According to GGA-PBEsol, Li2 Se4 Sn1 Th1 (P2/m) has an energy of formation of -1.20 eV/atom.
According to r²SCAN, PdCuPO (P4/nmm) has an energy of formation of -0.35 eV/atom.
At the PET-OMat-S (machine-learned potential) level, magnesite (magnesium carbonate) shows a volume of 9.6 Å³/atom. In experiments on it, the volume is 9.30 Å³/atom (diffraction).
According to AM05+SOC, Zr2VSi2 (P4/mbm) (on the lattice of Nb2VSi2) has a density of states within about 0.2 eV of the Fermi level of 0.509 states/eV per atom.
According to PET-OMat-S+D3(BJ) (machine-learned potential), Mg1 S1 Se1 Zn1 (R3m) (-2.4% (10-10) biaxial strain, out-of-plane dimension fixed) has an energy relative to the unstrained cell of 11.68 meV/atom and a mean in-plane stress, positive in tension of -3.634 GPa.
At the GGA-PBEsol level, Mo4Al3Pt (Fmm2) shows a volume of 15.0 Å³/atom.
According to r²SCAN, Ba3 Lu4 O9 (R-3) (remark: without LO-TO splitting) has a top optical phonon of 699 cm-1.
At the GGA-PBEsol level, Mo1 Rh1 Ru5 W1 (Amm2) shows a volume of 13.8 Å³/atom.
According to r²SCAN, scandium nitride (P4$_2$/mnm) has a volume of 14.8 Å³/atom. When ScN (Fm-3m) is measured, the volume is 10.94 Å³/atom (diffraction).
According to r2SCAN+D3(BJ)+SOC, Ag1 Ir1 Sc2 (P4/mmm) has an energy of formation of -0.70 eV/atom.
According to HSE, As2 Ga4 N1 P1 (P-4m2) has a calculated band gap of 0.81 eV.
At the rev-vdW-DF2 level, RbZn5 (P6/mmm) shows a volume of 20.9 Å³/atom.
At the r²SCAN level, In5P3As2 (C2) shows a mean electron mass of 0.05 m_e.
At the r²SCAN level, F6 Fe1 Ta1 (Fm-3m) (remark: doubtful: the run may have ended in a false, metastable or unconverged electronic or spin state; without LO-TO splitting) shows a top optical phonon of 541 cm-1.
At the PET-OMat-S (machine-learned potential) level, Ru2Ni (I4/mmm) shows a shear modulus (Hill average) of 124.4 GPa, a Young's modulus (Hill average) of 319.2 GPa, an elastic constant C11 of 454.1 GPa, an elastic constant C12 of 89.59 GPa, an elastic constant C13 of 203.1 GPa and an elastic constant C33 of 312.0 GPa.
At the rVV10 level, 1T-vanadium disulfide (applied [11-20]–[0001] shear of +2.25%) shows a net moment of 0.19 μB/atom.
At the rVV10 level, S1 Se3 Ta1 W1 (Pm) ((001) plane strained biaxially by +0.75%) (remark: without LO-TO splitting) shows a top optical phonon of 340 cm-1.
At the BEEF-vdW level, Ca4GeAs (P4/mmm) shows a volume of 30.2 Å³/atom.
According to HSE, K3OI (Pm-3m) has a volume of 30.2 Å³/atom. As measured, K3OI (Pm-3m) has a volume of 29.49 Å³/atom (diffraction).
At the r2SCAN+D3(BJ)-ATM+SOC level, O1 S1 Sb1 (I4/mmm) (+1% [110] uniaxial strain) shows a volume of 17.4 Å³/atom.
According to r²SCAN, Ag3 Ba2 Li1 Y2 (I4mm) has a volume of 29.0 Å³/atom.
At the HSE level, matlockite-type BaFCl (applied [001]–[110] shear of +3.6%) shows a calculated smallest direct gap of 6.777 eV, an energy relative to the unstrained cell of 1.874 meV/atom and a shear stress of 0.709 GPa.
At the PET-OMAD-S (machine-learned potential) level, Al1 Ga7 Sb8 (R3m) shows a lowest optical phonon at the zone centre (negative if imaginary) of 22.10 cm⁻¹, a mean lattice thermal conductivity at 300 K of 21.97 W/(m K), a lattice thermal conductivity across the c axis at 300 K of 23.27 W/(m K), a lattice thermal conductivity along the c axis at 300 K of 19.37 W/(m K) and a mean lattice thermal conductivity at 300 K with a single isotope of each element of 22.38 W/(m K).
According to GGA-PBEsol, Li3 Na1 S4 Sr2 (Cm) has an energy of formation of -1.62 eV/atom.
According to r²SCAN, Cd2 Mg2 S1 Te3 (Cm) (remark: without LO-TO splitting) has a top optical phonon of 280 cm-1.
At the r²SCAN level, Al2 As2 Ga3 In1 P4 (Cm) shows a volume of 22.0 Å³/atom.
According to PET-MAD-S 1.6+D3(BJ) (machine-learned potential), As3 In7 Sb4 (R3m) (remark: without LO-TO splitting) has a top optical phonon of 223 cm-1.
According to GGA-PBEsol, As2 Be2 Ca1 (P-3m1) has a shear modulus (Hill average) of 48.70 GPa, a Young's modulus (Hill average) of 120.1 GPa, an elastic constant C11 of 162.5 GPa, an elastic constant C12 of 32.34 GPa and an elastic constant C13 of 34.58 GPa.
According to HSE, FeSi2 (P4/mmm) (-1% uniaxial strain along [001]) (remark: without LO-TO splitting) has a top optical phonon of 600 cm-1.
According to r²SCAN, Ti6GaSn2 (P-62m) has a volume of 18.2 Å³/atom.
According to mBEEF, C2 Pb1 Si5 (Amm2) has a density of states within about 0.2 eV of the Fermi level of 0.192 states/eV per atom.
According to evGW@r2SCAN, Sb2SSeTe (P21/m) (+1% biaxial strain in the (010) plane) has a calculated smallest direct gap of 0.654 eV.